Simulation summary

compound  space group  case  functional  remark  result  measured
rhombohedral MgZn12  R-3, no. 148  -  r²SCAN  -  net magnetic moment 0.00 μB per atom  -
Nb2Te  P4/mmm  -  r2SCAN+D4  -  energy above competing phases 16 meV/atom; states at Fermi level 0.79 per eV per atom  -
corundum-type indium oxide  -  -  DD-r2SCANH with spin-orbit coupling  -  excess of the least direct gap over the band gap by DD-r2SCANH 0.00 eV  -
cubic NaFeO2 (sodium ferrite)  Fd-3m, no. 227  -  r2SCAN+U  -  density 4.40 g/cm³; energy above competing phases 28 meV/atom  NaFeO2 (phase not stated): density 4.05 g/cm³
monoclinic SrCdSn2O6  C2/m, no. 12  -  HSE06  -  calculated least direct gap 3.71 eV; density 5.58 g/cm³; energy above competing phases 69 meV/atom  -
monoclinic NaHS (sodium hydrosulfide)  P2_1/m, no. 11  -  rev-vdW-DF2  -  volume 16.9 Å³ per atom  -
monoclinic TeO2 (tellurium dioxide)  P2_1/c, no. 14  -  HSE06  -  calculated least direct gap 4.17 eV  TeO2 (alpha-TeO2 (paratellurite), P41212): smallest direct gap 3.79 eV (powder, diffuse reflectance spectroscopy)
monoclinic Bi(TeO3)F  P2_1/m, no. 11  -  HSE06  -  calculated least direct gap 4.60 eV  -
rhombohedral Nb2Ga7C  R-3m, no. 166  wavelength: 532, thickness: 10  PBEsol, from the optical spectrum  -  plasma energy of the free electrons 6.18 eV  -
hexagonal Li2PdPt  P-6m2, no. 187  -  optB86b-vdW  -  formation energy -0.51 eV per atom  -
tetragonal Tc2Al  I4/mmm, no. 139  -  anisotropic Eliashberg theory in PBEsol  -  superconducting temperature by anisotropic Eliashberg theory 0.2 K  -
double perovskite Sr2AlTaO6  Fm-3m  -  DD-r2SCANH with spin-orbit coupling  -  calculated band gap 6.24 eV  -
Li2PbO2  Fdd2  -  HSE06  -  formation energy -1.40 eV per atom  -
orthorhombic CsNbWO6  Ima2, no. 46  -  r²SCAN  -  density 5.94 g/cm³; energy above competing phases -33 meV/atom; cohesive energy 6.20 eV/atom  -
orthorhombic LaAu3CdIn3  Pmm2, no. 25  -  r²SCAN  -  formation energy -0.53 eV per atom  -
tetragonal YbNi2P2  I4/mmm, no. 139  -  r²SCAN  -  phonon-limited resistivity at 300 K along the best direction 7.61 μΩ cm; ratio of the highest to the lowest resistivity by direction 1.85; phonon-limited resistivity at 77 K by Ziman's formula in r2SCAN 1.42 μΩ cm; rise of the phonon-limited resistivity with temperature at 300 K in r2SCAN 0.38 % per K; Drude lifetime of the electrons at 300 K in r2SCAN 25.3 fs; plasma energy in r2SCAN 4.20 eV  -
monoclinic Sb(SO4)F  Cc, no. 9  -  r²SCAN  -  calculated least direct gap 5.36 eV  -
rhombohedral KAlS2  R-3m, no. 166  -  r²SCAN  -  calculated band gap 3.27 eV  -
tetragonal Rb2UO4 (rubidium uranate)  I4/mmm, no. 139  -  HSE06  -  calculated band gap 3.80 eV  -
orthorhombic PdS2 (palladium disulfide)  Pbca, no. 61  -  HSE06  -  calculated least direct gap 2.40 eV; density 4.27 g/cm³; energy above competing phases -34 meV/atom  density 4.91 g/cm³
hexagonal ReC (rhenium monocarbide)  P-6m2, no. 187  -  r²SCAN  -  net magnetic moment 0.00 μB per atom  -
trigonal K2Mg2Si2O7  P-31m, no. 162  -  r2SCAN+rVV10  without LO-TO splitting  highest zone-center phonon frequency 940 cm⁻¹  -
TiBe  Cmcm  -  r²SCAN  -  net magnetic moment 0.32 μB per atom  -
NaLiCu2O4  P-1  -  r²SCAN  without LO-TO splitting  highest zone-center phonon frequency 678 cm⁻¹  -
Mg4CuTl5  P4/m  -  r²SCAN  -  net magnetic moment 0.00 μB per atom  -
orthorhombic AlHfF7  Cmme, no. 67  -  r²SCAN  -  net magnetic moment 0.00 μB per atom  -
rhombohedral ThCl2 (thorium dichloride)  R-3m, no. 166  -  rev-vdW-DF2  -  volume 25.9 Å³ per atom  -
Si3P2S7  C2  -  HSE06  -  calculated least direct gap 3.55 eV  -
rhombohedral Ti5Ru6Sb3  R3m, no. 160  -  r²SCAN  -  spin polarisation of the current, negative for the minority spin 0.0 %; lowest plasma frequency of any direction 1.70 eV; highest plasma frequency of any direction 1.95 eV; resistivity times mean free path 33.1 10⁻¹⁶ Ω m²; resistivity times mean free path, along the best axis 30.3 10⁻¹⁶ Ω m²; resistivity times mean free path, along the worst axis 34.8 10⁻¹⁶ Ω m²  -
NbSiAs  P4/nmm  -  r2SCAN+rVV10  -  density 6.74 g/cm³; energy above competing phases -78 meV/atom; cohesive energy 5.55 eV/atom; states at Fermi level 0.18 per eV per atom  -
rhombohedral SrAlSnTaO6  R3m, no. 160  -  HSE06  -  calculated least direct gap 3.88 eV  -
Li3BiBr6  R3  -  r²SCAN  -  electronic permittivity 3.96; lowest optical vibration at Γ 52 cm⁻¹; highest vibration at Γ, with the longitudinal shift 286 cm⁻¹; mean frequency of the polar vibrations 93 cm⁻¹  -